First-principles data

Q: What does DFT (r2SCAN) give for Cd3PtGa3Ge2 (P-62m)?
A: The density is 8.576 g/cm³, the lattice constant a is 6.979 Å and the lattice constant c is 4.071 Å.

Task: estimate the DFT (r2SCAN) result for YCd3 (Cmcm) (at 2 GPa).
Answer: density 7.418 g/cm³, mean distance to the nearest neighbour 2.979 Å and mean distance from the Cd site to its first shell of neighbours 3.120 Å

Q: What does DFT-PBEsol give for BaSe6 (C2/c)?
A: The density is 5.349 g/cm³, the mean distance to the nearest neighbour is 2.555 Å, the lattice constant a is 9.911 Å, the lattice constant b is 7.284 Å, the lattice constant c is 10.88 Å and the β of the conventional cell is 105.1 °.

Task: estimate the DFT (r2SCAN) result for RuSiO4 (Cmmm).
Answer: density 5.861 g/cm³, mean distance to the nearest neighbour 1.808 Å, lattice constant a 6.281 Å, lattice constant b 6.439 Å, lattice constant c 2.706 Å and mean distance from the Si site to its 6 nearest neighbours 1.775 Å

Q: What does DFT (r2SCAN) give for FrAgCu2S2 (C2/m) (C2/m order with 33% unlike pairs)?
A: The density is 4.851 g/cm³, the mean distance to the nearest neighbour is 2.444 Å, the lattice constant a is 9.418 Å, the lattice constant b is 5.730 Å, the lattice constant c is 13.25 Å and the β of the conventional cell is 90.08 °.

Q: What does DFT (r2SCAN) give for ordered PbMg0.5Zn0.5Se2 (Pm)?
A: The density is 5.505 g/cm³, the mean distance to the nearest neighbour is 2.585 Å, the lattice constant a is 6.534 Å, the lattice constant b is 4.168 Å, the lattice constant c is 9.083 Å and the β of the conventional cell is 90.57 °.

Q: What does HSE06+D3 give for C6H5PO3 (P21/m) (at 1 GPa)?
A: The density is 1.683 g/cm³, the mean distance to the nearest neighbour is 1.160 Å and the mean distance from the P site to its 3 nearest neighbours is 1.612 Å.

Q: What does rev-vdW-DF2 give for ordered WS0.5Se1.25Te0.25 (P3m1)?
A: The density is 8.941 g/cm³, the mean distance to the nearest neighbour is 2.532 Å, the lattice constant a is 3.295 Å and the mean distance from the W site to its 6 nearest neighbours is 2.540 Å.

Task: estimate the DFT (r2SCAN) result for Ba2P2O5 (P4/mmm).
Answer: density 5.558 g/cm³, mean distance to the nearest neighbour 2.105 Å, lattice constant a 4.052 Å, lattice constant c 7.580 Å and mean distance from the P site to its 5 nearest neighbours 1.974 Å

Task: estimate the DFT-PBEsol result for Ti6Cr5Al (Immm).
Answer: density 5.716 g/cm³, mean distance to the nearest neighbour 2.562 Å, lattice constant a 4.276 Å, lattice constant b 6.117 Å, lattice constant c 12.76 Å and mean distance from the Cr site to its first shell of neighbours 2.706 Å

Q: What does r²SCAN+rVV10 give for MgHg2S2Se (C2)?
A: The density is 6.686 g/cm³, the mean distance to the nearest neighbour is 2.425 Å, the lattice constant a is 6.838 Å, the lattice constant b is 4.242 Å, the lattice constant c is 9.800 Å and the β of the conventional cell is 96.54 °.

Task: estimate the DFT (r2SCAN) result for Ru5Al2In (Cmmm).
Answer: density 9.711 g/cm³, mean distance to the nearest neighbour 2.626 Å, lattice constant a 6.140 Å, lattice constant b 8.676 Å, lattice constant c 4.328 Å and mean distance from the Ru site to its 12 nearest neighbours 2.785 Å

Task: estimate the r²SCAN+D3(BJ) result for C2H6Cd (P21/c).
Answer: density 2.593 g/cm³, mean distance to the nearest neighbour 1.207 Å, lattice constant a 3.824 Å, lattice constant b 7.121 Å, β of the conventional cell 117.0 ° and mean distance from the Cd site to its 2 nearest neighbours 2.128 Å
Measurements on C2H6Cd (P21/c) find a = 7.483 Å (single crystal, 150 K, single-crystal X-ray diffraction, on the paper's own axes).

Task: estimate the DFT-PBEsol result for In2Ga2NSb3 (P4mm).
Answer: density 6.677 g/cm³, mean distance to the nearest neighbour 2.529 Å, lattice constant a 3.876 Å, lattice constant c 12.39 Å and mean distance from the N site to its 6 nearest neighbours 2.484 Å

Q: What does DFT (r2SCAN) give for Zn2LiGaSe4 (Amm2)?
A: The density is 4.740 g/cm³, the mean distance to the nearest neighbour is 2.390 Å, the lattice constant a is 3.993 Å, the lattice constant b is 8.092 Å, the lattice constant c is 11.35 Å and the mean distance from the Li site to its 4 nearest neighbours is 2.438 Å.

Task: estimate the DFT (r2SCAN) result for Cd3N2 (P-3m1).
Answer: density 7.935 g/cm³, mean distance to the nearest neighbour 2.334 Å, lattice constant a 3.706 Å, lattice constant c 6.427 Å and mean distance from the Cd site to its first shell of neighbours 2.424 Å
As measured, Cd3N2 (Ia-3) has a density of 7.67 g/cm³.